YAlN2 (space group R-3m), using the YScN2 cell parameters by WC -> conduction-band effective mass 0.35 m₀
GeSiO4 (space group C2), +3% (001) biaxial strain by HSE06@PBE -> theoretical lowest direct band-gap energy E_dir 6.108 eV
tetragonal barium titanium oxide, +2.4% (100) biaxial strain by r2SCAN+D3(BJ) (remark: without LO-TO splitting) -> ω_max(Γ) 576 cm^-1 [experiment: unstrained BaTiO3 (tetragonal perovskite, P4mm): highest zone-centre phonon 520 cm⁻¹ (powder, 300 K, Raman spectroscopy)]
MgGeO3 (magnesium metagermanate) (space group R-3), using the MnGeO3 cell parameters by GGA-PBEsol -> theoretical lowest direct band-gap energy E_dir 3.620 eV [experiment: unstrained MgGeO3 (Pbca): optical gap 5.68 eV (polycrystal, 295 K, diffuse reflectance)]
VWN2 (space group Pmm2) by GGA-PBEsol -> a 2.745 Å, length of lattice vector b 2.801 Å, lattice parameter c 4.826 Å, crystal density 11.76 g/cm^3, average nearest-neighbor distance ⟨d_NN⟩ 2.106 Å, minimum first-shell distance around W 2.121 Å
MgHg2PAs (space group P3m1) by DFT-LDA -> theoretical band gap 0.00 eV
ScGaAlN3 (space group Imm2), -1% (001) biaxial strain by GGA-PBE -> energy difference ΔE with respect to the unstrained lattice 3.222 meV/atom, average in-plane stress (tensile positive) -5.040 GPa
Lu2GaAlO6 (space group R3) by PBEsol+U -> harmonic mean of the directional hole effective masses 2.323 m₀
InGa4AsSb4 (space group R3m), +1% (11-20) biaxial strain, out-of-plane dimension fixed by GGA-PBE -> mean density of states in a window of roughly ±0.2 eV centred on E_F 0.053 states/eV per atom, energy difference ΔE with respect to the unstrained lattice 1.805 meV/atom, average in-plane stress (tensile positive) 1.040 GPa
RuCo2Si6 (space group P-3m1) by r²SCAN -> a 3.772 Å, lattice parameter c 9.679 Å, crystal density 5.394 g/cm^3, average nearest-neighbor distance ⟨d_NN⟩ 2.286 Å
SnGeTe4, sheet by WC -> mean density of states in a window of roughly ±0.2 eV centred on E_F 0.632 states/eV per atom
TaNb2P3 (space group Imm2) by PET-OMat-S (machine-learned potential) -> lowest zone-center optical phonon frequency (negative if imaginary) 64.33 cm^-1
HfZrSnS6 (space group P3m1), at 2 GPa by r²SCAN -> mean density of states in a window of roughly ±0.2 eV centred on E_F 0.371 states/eV per atom
W3MoS3Se5 (space group P3m1), -2% uniaxial strain along [11-20] by SevenNet-l3i5+D3(BJ) (machine-learned potential) -> energy difference ΔE with respect to the unstrained lattice 3.213 meV/atom, uniaxial stress (+ tensile, − compressive) -2.714 GPa
Zr4TiO10 (space group Immm) by PBE0+D3(BJ)-ATM -> theoretical lowest direct band-gap energy E_dir 4.226 eV
LaMnZn2 (space group P4/mmm), -0.75% (001) biaxial strain by SevenNet-l3i5 (machine-learned potential) -> energy difference ΔE with respect to the unstrained lattice 0.329 meV/atom, average in-plane stress (tensile positive) -0.376 GPa